Li2TaNbO6 (C2) by DFT-PBEsol => cell volume per atom 11.9 Å³/atom
Ga4Sn3Si (I-42m) by PET-OMAD-S (machine-learned potential) => elastic stiffness c11 85.96 GPa, elastic stiffness c12 47.16 GPa, elastic stiffness c13 35.62 GPa, elastic stiffness c33 98.44 GPa, elastic stiffness c44 4.69 GPa
Ge2V2Te5 (P-3m1) by HSE03 => theoretical bandgap energy 0.00 eV
Cs6OBr4 (R-3c) by DFT (LDA) => average electron effective mass 0.32 m_e
YScIn2N4 (Cm) by DFT-PBE => average electron effective mass 0.14 m_e
NbP (I41md), +1.5% biaxial strain in the (001) plane by DFT-PBE => lowest optical phonon frequency at Γ (imaginary shown as negative) 168.6 cm-1
KYS2 (R-3m) by DFT-PBEsol => reciprocal of the direction-averaged inverse hole effective mass 0.538 m_e
MnNiAs2 (P-3m1), -1.2% biaxial strain in the (0001) plane by DFT-PBE (remark: not the ground state) => density of states within about 0.2 eV of the Fermi energy 0.557 states/eV per atom, Fermi-surface average of vF 4.821 10⁵ m/s, degree of spin polarisation around EF -23.88 %, largest local magnetic moment (spin contribution) 2.483 μ_B, strain energy 1.753 meV atom⁻¹, mean in-plane normal stress in the tension-positive convention -1.646 GPa
NbMoSe4, nanosheet by LDA+SOC => density of states within about 0.2 eV of the Fermi energy 0.617 states/eV per atom
TiSi (Cmmm), +4.5% biaxial strain in the (001) plane by DFT-PBE => density of states within about 0.2 eV of the Fermi energy 0.675 states/eV per atom, strain energy 31.66 meV atom⁻¹, mean in-plane normal stress in the tension-positive convention 6.973 GPa
Na2Bi2S3Te (Cm), -0.8% uniaxial strain along [100] by DFT-PBE => theoretical Eg (direct) 1.261 eV
Au2H2PCl (Pm) by optB88-vdW => average electron effective mass 0.25 m_e
MoSTe, nanosheet, -2% uniaxial strain along a shortest lattice vector by PBEsol+D3(BJ) (remark: doubtful) => electron affinity 4.82 eV
BaWP2O8 (C2/m) by DFT-PBEsol (remark: doubtful) => density of states within about 0.4 eV of the Fermi energy 0.518 states/eV per atom
PbFCl-type YOCl, +1.5% biaxial strain in the (001) plane by GW (G0W0 from PBEsol) => theoretical Eg (direct) 6.813 eV
NbReS4, sheet, +2.4% biaxial strain in its plane by HSE06@PBE => theoretical bandgap energy 1.41 eV
MgBe2N2 (P-3m1) by HSE06@PBE => theoretical bandgap energy 5.44 eV
B2 TiNi by DFT-PBE => density of states within about 0.2 eV of the Fermi energy 1.407 states/eV per atom, Fermi-surface average of vF 3.359 10⁵ m/s
MnTe (P63/mmc), -1.2% biaxial strain in the (0001) plane by PET-OMat-S (machine-learned potential) (remark: doubtful: it relaxed to a cell whose proportions differ from the given one's by over 8%) => strain energy 1.308 meV atom⁻¹, mean in-plane normal stress in the tension-positive convention -0.560 GPa
WNbS2Se2 (P3m1) by rev-vdW-DF2 => density of states within about 0.2 eV of the Fermi energy 0.491 states/eV per atom, Hill-averaged shear modulus GH 32.60 GPa, Hill Young's modulus EH 81.21 GPa, elastic stiffness c11 184.6 GPa, elastic stiffness c12 50.80 GPa, elastic stiffness c13 10.51 GPa
ordered MoS0.5Te1.5 (P3m1) by rSCAN => theoretical Eg (direct) 0.561 eV
Ca3SbPO8 (R3m), on the lattice of Ca3AsPO8 by DFT-PBE (remark: doubtful) => reciprocal of the direction-averaged inverse hole effective mass 1.918 m_e
PdPb2 (I4/mcm), at 1 GPa by DFT-PBEsol => cell volume per atom 22.6 Å³/atom; vs lab value: PdPb2 (I4/mcm) at ambient pressure: volume = 22.95 Å³/atom (diffraction)
AgMgBO3 (C2/c), on the lattice of NaMgBO3 by PBE0@PBE => theoretical bandgap energy 3.44 eV
In3Al3As2Sb4 (Cm) by SevenNet-0 (machine-learned potential) (remark: without LO-TO splitting) => maximum zone-center phonon frequency (no LO-TO splitting) 277 cm-1
Ca2ZnMoO6 (I4/m) by LDA (VWN) => average electron effective mass 2.03 m_e
ordered CoGe0.25Si0.75 (P21), +3.6% uniaxial strain along [010] by r2SCAN+rVV10 => density of states within about 0.4 eV of the Fermi energy 0.465 states/eV per atom
Fe2AsBr (P-6m2), at 15 GPa by DFT-PBE => density of states within about 0.2 eV of the Fermi energy 0.898 states/eV per atom, Fermi-surface average of vF 1.850 10⁵ m/s, degree of spin polarisation around EF -44.90 %, largest local magnetic moment (spin contribution) 1.496 μ_B
ordered Sn0.5Ge0.5 (P63mc), -2.4% uniaxial strain along [0001] by GFN1-xTB (tight binding) => strain energy 4.778 meV atom⁻¹, σ (uniaxial, tension positive) -2.208 GPa
Fe2Co2BC (Pm), -1.5% uniaxial strain along [100] by DFT-PBEsol => first-shell C bond distance (max.) 1.919 Å, strain averaged over the two transverse directions 0.646 %
ZnAl2GeO6 (P-6m2) by DFT (LDA) => density of states within about 0.2 eV of the Fermi energy 0.072 states/eV per atom
Cd3Cu3P4 (P-42m), at 4 GPa by DFT-r2SCAN (remark: doubtful) => density of states within about 0.2 eV of the Fermi energy 0.488 states/eV per atom